{"formula": "Pd2Ga3", "sg": "P6_3/mmc, hexagonal", "xc": "r²SCAN", "density of states within about 0.2 eV of the Fermi energy [states/eV per atom]": 0.354}
{"formula": "CaIn2Sb", "sg": "P4/mmm, tetragonal", "xc": "HISS", "calculated Eg [eV]": 0.0}
{"formula": "HfTi2PtSe8", "sg": "P2/m, monoclinic", "case": "+2.4% shear strain between [100] and [010]", "xc": "r2SCAN+rVV10", "density of states within about 0.4 eV of the Fermi energy [states/eV per atom]": 0.239, "strain energy [meV/atom]": 1.758, "shear stress component [GPa]": 1.000}
{"formula": "Sc5In3", "sg": "P4/mmm, tetragonal", "xc": "TM", "density of states within about 0.2 eV of the Fermi energy [states/eV per atom]": 1.045}
{"formula": "LiBa4Bi3O12", "sg": "Im-3m, cubic", "case": "on the lattice of LiBa4Ta3O12", "xc": "DD-r2SCANH", "calculated Eg [eV]": 2.9}
{"formula": "weberite-type La3TaO7", "sg": "Cmcm, orthorhombic", "xc": "PBEsol", "formation energy [eV per atom]": -3.5}
{"formula": "PtSc2SnO6", "sg": "R3", "xc": "PBEsol", "density of states within about 0.2 eV of the Fermi energy [states/eV per atom]": 0.599}
{"formula": "SbAsTe3", "sg": "Pm, monoclinic", "case": "Pm order with 50% unlike pairs", "xc": "PBEsol", "calculated Eg [eV]": 0.2}
{"formula": "ZrAgGe2", "sg": "P4/nmm, tetragonal", "xc": "HSE06", "elastic modulus C33 [GPa]": 162.6, "elastic modulus C44 [GPa]": 71.77, "νH": 0.258, "polycrystalline longitudinal sound velocity [km s⁻¹]": 5.080, "transverse sound velocity vt of the polycrystalline aggregate [km s⁻¹]": 2.900, "Debye temperature from elastic constants [K]": 366.2}
{"formula": "C10H4N4S4", "sg": "P2_1/c, monoclinic", "case": "at 6 GPa", "experimental value": "C10H4N4S4 (P21/c) at ambient pressure: optical gap 2.61 eV (powder, diffuse reflectance)", "xc": "HSE06+D3", "calculated Eg [eV]": 2.0}
{"formula": "CrPSe4", "sg": "C2/m, monoclinic", "xc": "r2SCAN+rVV10", "density of states within about 0.2 eV of the Fermi energy [states/eV per atom]": 0.251, "spin polarization near the Fermi level [%]": 22.52, "largest single-site spin moment (m_max) [μB]": 2.889}
{"formula": "Cd2Hg2Te3S", "sg": "P1", "case": "-3% uniaxial strain along [001]", "xc": "HSE06", "V/N [Å³/atom]": 33}
{"formula": "WIr2Co", "sg": "Cmcm, orthorhombic", "xc": "RPA@r2SCAN", "formation energy [eV per atom]": -0.3}
{"formula": "MgMn3Te4", "sg": "P-43m, cubic", "xc": "r²SCAN", "remark": "not the ground state", "V/N [Å³/atom]": 33}
{"formula": "beta-Cu3Ti", "xc": "r²SCAN", "formation energy [eV per atom]": -0.1}
{"formula": "TaW3Se8", "sg": "P-6m2, hexagonal", "xc": "vdW-DF-C09", "remark": "doubtful: it includes the strain energy of another functional's geometry", "formation energy [eV per atom]": -0.6}
{"formula": "AuPd2CuSn2", "sg": "P3m1, trigonal", "xc": "PBEsol", "calculated Eg [eV]": 0.0}
{"formula": "C16H8F6O6S2", "sg": "P-1", "xc": "DD-r2SCANH", "calculated minimum direct energy gap [eV]": 4.211}
{"formula": "Hf4CrC2N3", "sg": "I4mm, tetragonal", "xc": "AM05", "remark": "not the ground state", "density of states within about 0.2 eV of the Fermi energy [states/eV per atom]": 0.406, "spin polarization near the Fermi level [%]": 35.74, "largest single-site spin moment (m_max) [μB]": 1.763}
{"formula": "C14H18Au2Cl4N2", "sg": "C2/m, monoclinic", "experimental value": "a = 17.773, b = 6.84, c = 8.373 Å (single crystal, 298 K, single-crystal X-ray diffraction, on the paper's own axes)", "xc": "HSE06+D3", "a [Å]": 17.62, "cell parameter along the b axis [Å]": 6.800, "cell length c [Å]": 8.145, "calculated density [g/cm^3]": 2.718, "average nearest-neighbor distance [Å]": 1.300, "β angle of the conventional unit cell [°]": 110.1}
{"formula": "In7P5As2", "sg": "I-4m2, tetragonal", "xc": "HSE06", "calculated Eg [eV]": 1.1}
{"formula": "Sr2AgSb", "sg": "Fm-3m, cubic", "xc": "PET-OMat-S (machine-learned potential)", "V/N [Å³/atom]": 32}
{"formula": "SrPb2Te3", "sg": "P-3m1, trigonal", "xc": "HSE06", "electron band mass [m_e]": 0.19}
{"formula": "SrCaTe4", "sg": "P4/nbm", "case": "+1.6% uniaxial strain along [110], other dimensions held", "xc": "r²SCAN", "calculated Eg [eV]": 0.4}